Q: What does revPBE give for the (110) facet of InSb-I (11.7 Å film)?
A: The calculated lowest direct bandgap is 0.564 eV.
In experiments on bulk InSb (sphalerite, F-43m), the band gap is 0.18 eV (at Γ).

Q: What does PBEsol+D3(BJ) give for the (010) surface of NaNO2 in Imm2 (10.8 Å film)?
A: The calculated lowest direct bandgap is 1.990 eV.
In experiments on bulk NaNO2 (Imm2), the optical gap is 3.14 eV (293 K).

Task: estimate the PBE result for the (110) facet of orthorhombic tridymite (SiO₂) in C222₁ (4.4 Å film).
Answer: calculated lowest direct bandgap 5.416 eV
As measured, bulk SiO2 (P42/mnm) has an optical gap of 8.75 eV (single crystal, 290 K, optical absorption threshold).

Q: What does PBE0@PBE give for a sheet of monoclinic MgCdI₄ in C2/m (4 layers)?
A: The calculated lowest direct bandgap is 4.153 eV.